Computed values

r2SCAN meta-GGA predicts that a sheet of WAsBr (isotropic in-plane strain of +0.5%) has a min. optical phonon freq. at Γ (imag. as negative) of 137.9 1/cm.

rev-vdW-DF2 predicts that monoclinic Pb7GeO8 [Cm, monoclinic] has a calculated Eg (direct) of 1.170 eV.

Measurements on Sr2MnMoO6 (P21/c) find an ordered moment of 4.17 μB (for Mn, 1.8 K, neutron powder diffraction). LAK gives cubic double perovskite Sr2MnMoO6 [Fm-3m] a density of states N(E) averaged over approximately EF ± 0.2 eV of 0.326 states/eV per atom, a spin polarisation near the Fermi level of 6.99 % and a maximum local spin moment of 4.075 μ_B.

r2SCAN meta-GGA gives monoclinic Ta4WTi2C7 [Cm, monoclinic] a V/N of 10.8 Å³ per atom.

DFT (PBE) predicts that cubic Fe3Rh20B6 [Fm-3m, cubic] has an a of 11.30 Å.

DFT-LDA gives hexagonal Al2NP [P-6m2, hexagonal] a conduction-band effective mass of 0.13 m_e.

WC gives Mg2Cd4S3Se3 [P3m1] (at 8 GPa) a conduction-band effective mass of 0.14 m_e.

r2SCAN meta-GGA predicts that monoclinic Nb2AsP [Cm, monoclinic] (uniaxially strained by +1.6% along [100]) has a density of states N(E) averaged over approximately EF ± 0.4 eV of 0.252 states/eV per atom.

Experiment gives InS (Pnnm) a formation enthalpy of -138.1 kJ/mol (298.15 K). rSCAN predicts that tetragonal InS [I4/mcm, tetragonal] (remark: doubtful: it includes the strain energy of another functional's geometry) has a formation enthalpy of -0.56 eV atom⁻¹.

WC gives trigonal MgPb2S2Se [P3m1, trigonal] a hole eff. mass (directional harmonic avg.) of 0.664 m_e.

DFT (PBE) gives monoclinic TiSnTe4 [P2/m, monoclinic] (constrained to the TiPtTe4 lattice) a density of states N(E) averaged over approximately EF ± 0.2 eV of 0.520 states/eV per atom.

r²SCAN+rVV10 predicts that rhombohedral In2Ga2AlP5 [R3m, rhombohedral] ((0001) in-plane biaxial strain of -2.4%) has a conduction-band effective mass of 0.36 m_e.

PBE+D3(BJ) gives Ga2TeSe [P-6m2] (at 2 GPa) (remark: without LO-TO splitting) a top zone-centre optical mode of 303 1/cm.

In experiments on TiCu (P4/nmm) at ambient pressure, the volume is 14.22 Å³/atom (diffraction). PET-OMAD-S (machine-learned potential) gives B11 TiCu (at a pressure of 6 GPa) a V/N of 13.3 Å³ per atom.

HSE03 gives hexagonal WSn2 [P6_222, hexagonal] a calculated Eg (direct) of 0.722 eV.

MS2 gives tetragonal SrCaZr2O6 [I-42m, tetragonal] a formation enthalpy of -3.46 eV atom⁻¹.

PBE+D3(BJ) predicts that trigonal TiSnS4 [P3m1, trigonal] (ε_biax = +2% in the (0001) plane, all other strains zero) has a mean nearest-neighbour distance of 2.516 Å, a minimum first-shell coordination distance d_min of Sn of 2.564 Å and a longest Sn–X distance (X = first-shell neighbor) of 2.566 Å.

PET-OMAD-S (machine-learned potential) gives hexagonal CaY6Li [P-6m2, hexagonal] a c44 of 13.41 GPa.

DFT (PBEsol) predicts that a sheet of WNbS2Se2 has a density of states N(E) averaged over approximately EF ± 0.2 eV of 0.597 states/eV per atom.

DFT (PBEsol) gives orthorhombic PtNiGe2 [Pmc2_1, orthorhombic] (uniaxially strained by -1.2% along [010]) an a of 3.576 Å, a b-axis lattice constant of 5.902 Å, a c-axis lattice parameter of 5.529 Å, a ρ_calc of 11.36 g/cc, a mean nearest-neighbour distance of 2.394 Å and a minimum first-shell coordination distance d_min of Ge of 2.376 Å.

rev-vdW-DF2 gives tetragonal CsGeFI2 [P4/mmm, tetragonal] a calculated bandgap of 0.71 eV.

SevenNet-l3i5 (machine-learned potential) gives rhombohedral HfTaCSi [R3m, rhombohedral] a Hill shear modulus of 78.49 GPa, a VRH-averaged elastic modulus E of 204.4 GPa, a c11 of 265.0 GPa, a c12 of 96.65 GPa, a c13 of 140.8 GPa and a c33 of 270.1 GPa.

DFT (PBE) predicts that Li2PbO2 [C2/c] has a formation enthalpy of -1.45 eV atom⁻¹.

rVV10 predicts that monoclinic Sn3Ge3SeS2Te3 [Cm, monoclinic] has a formation enthalpy of -0.32 eV atom⁻¹.